First-principles data

formula	symmetry	case	experimental value	theory	remark	result
β-Li₂SO₄	P2₁/c, #14	-2% uniaxial strain along [010]	-	DFT (PBE)	-	computed bandgap energy 6.12 eV
α-Si₃N₄	-	+1% biaxial strain in the (0001) plane, other dimensions held	-	GFN1-xTB (tight binding)	doubtful	harmonic mean of the directional hole effective masses 2.529 m_0
21R-SiC	R3m, #160	-1.6% biaxial strain in the (0001) plane	unstrained SiC (P3m1): volume 10.35 Å³/atom (diffraction)	DFT (PBEsol)	-	mean atomic volume 10.1 Å^3/atom
SnSb2Se2Te2	R-3m	+1.6% biaxial strain in the (0001) plane	-	SCAN	-	average DOS within approximately ±0.2 eV of the Fermi level 0.339 states/eV per atom
ordered Ge₀.₅Si₀.₅O₂	Cmmm, #65	+1.12% shear strain between [001] and [100]	-	GW (G0W0 from PBE)	-	computed lowest direct bandgap 5.565 eV
ordered In₀.₇₅Ga₀.₂₅N	P4̄3m, #215	+1.5% biaxial strain in the (001) plane	-	PET-OMat-S+D3(BJ) (machine-learned potential)	-	mean atomic volume 14.8 Å^3/atom
WMoN2	P-3m1	-	-	DFT (r2SCAN)	doubtful: it includes the strain energy of another functional's geometry	ΔEf -0.40 eV/atom
PtCoB₂	P2₁/m, #11	-	-	PET-OMat-S (machine-learned potential)	-	Voigt–Reuss–Hill shear modulus 60.41 GPa; isotropic Young's modulus in the Voigt–Reuss–Hill (VRH) scheme 167.7 GPa; polycrystalline Poisson's ratio ν (Hill average) 0.388; longitudinal acoustic velocity (polycrystalline average) 5.211 km s⁻¹; transverse wave speed cT in a polycrystalline solid 2.228 km s⁻¹; Debye characteristic temperature from elastic data 355.2 K
gamma-Y₂Si₂O₇	-	-	-	DFT (PBEsol)	-	effective mass of electrons 0.51 m_0
RuNi₆Al	P4/mmm, #123	-	-	r2SCAN+rVV10	-	net spin moment 0.68 Bohr magnetons per atom
InB₂P₃	R3, #146	+2% biaxial strain in the (11-20) plane, other dimensions held	-	MACE-MPA-0+D3(BJ) (machine-learned potential)	-	elastic strain energy 8.520 meV per atom; direction-averaged in-plane stress σip (positive for tension) 3.967 GPa
Ta4Cr2B	Fd-3m	-	-	DFT (PBE)	-	largest local magnetic moment (spin contribution) 0.010 μ_B
Mn₂GaSi	Pmn2₁, #31	spins ferromagnetic	-	AM05	-	net spin moment 1.05 Bohr magnetons per atom
WO₃	Pm3̄m, #221	+1.6% biaxial strain in the (110) plane	-	WC	without LO-TO splitting	top zone-centre optical mode 603 1/cm
NiPt	R3̄m, #166	-	NiPt (P4/mmm): formation enthalpy -19 kJ/mol (298 K, calorimetry)	DFT (PBEsol)	doubtful: it includes the strain energy of another functional's geometry	ΔEf -0.02 eV/atom
BiInH6	P4/mmm	P4/mmm order with 33% unlike pairs	-	DFT (r2SCAN)	doubtful	average DOS within approximately ±0.4 eV of the Fermi level 0.090 states/eV per atom
HfZrN2	Pmma	-1.2% biaxial strain in the (010) plane	-	DFT (PBE)	-	average DOS within approximately ±0.2 eV of the Fermi level 0.259 states/eV per atom; elastic strain energy 6.340 meV per atom; direction-averaged in-plane stress σip (positive for tension) -6.997 GPa
Cs₂AgAsCl₆	P4/mmm, #123	at 6 GPa	-	DFT (LDA)	doubtful	average DOS within approximately ±0.2 eV of the Fermi level 0.117 states/eV per atom
Cs4V2O7	P63/mmc	-	-	PBE+U	-	largest local magnetic moment (spin contribution) 0.000 μ_B
ordered Mg₀.₂₅Cd₀.₂₅Zn₀.₅O	P1, #1	-	-	DFT (PBEsol)	-	mean atomic volume 13.5 Å^3/atom
MnCdTe₂	R3m, #160	on the lattice of MnHgTe2	-	LAK	-	net spin moment 1.25 Bohr magnetons per atom
ScGaO₃	R3c, #161	-	-	DFT (PBE)	-	computed lowest direct bandgap 3.605 eV
ZrCoAs	F-43m	-	-	DFT (PBE)	-	harmonic mean of the directional hole effective masses 1.222 m_0; Voigt–Reuss–Hill shear modulus 82.34 GPa; isotropic Young's modulus in the Voigt–Reuss–Hill (VRH) scheme 209.3 GPa; single-crystal elastic constant C11 271.6 GPa; single-crystal elastic constant C12 92.78 GPa
ordered Mg₀.₄Hg₀.₆Se	Imm2, #44	-	-	RPBE	-	lowest ω_opt(Γ) (< 0 if imaginary) 19.75 1/cm
ZrCo₂	Fd3̄m, #227	-	-	DFT (r2SCAN)	-	average DOS within approximately ±0.2 eV of the Fermi level 1.210 states/eV per atom
Ca₂Ni₃O₅	Immm, #71	-	-	PBE+U	-	net spin moment 0.51 Bohr magnetons per atom
Ag3Cu2Cl5	C2/m	-1% biaxial strain in the (010) plane	-	DFT (PBEsol)	-	elastic strain energy 0.728 meV per atom
D022 TiAl₃	I4/mmm, #139	-	-	DFT (PBEsol)	-	average DOS within approximately ±0.2 eV of the Fermi level 0.437 states/eV per atom
WReS₄	-	2D form, -1% uniaxial strain along a shortest lattice vector	-	DFT (LDA)	-	work function 4.60 eV
NaTlO	P6₃mc, #186	+1% biaxial strain in the (0001) plane, other dimensions held	-	DFT (PBEsol)	-	average nearest-neighbor distance 2.360 Å; shortest bond length from Tl to its first coordination sphere 2.465 Å; distance from Tl to its farthest first-shell neighbor 2.465 Å
Cs₂TlBiF₆	Fm3̄m, #225	-	-	DFT (PBEsol)	-	effective mass of electrons 0.45 m_0
ordered GaTe₀.₅S₀.₅	P4/mmm, #123	at 4 GPa	-	SCAN	-	mean atomic volume 20.5 Å^3/atom